Computed values

Compound; Symmetry; Method; Average volume per atom [Å³/atom]; lab value
HfZrSnSe6; P312; rVV10; 26.5; -
copper(II) telluride; R3m, rhombohedral; DFT-PBEsol; 20.6; CuTe (Pmmn): volume 22.45 Å³/atom (diffraction)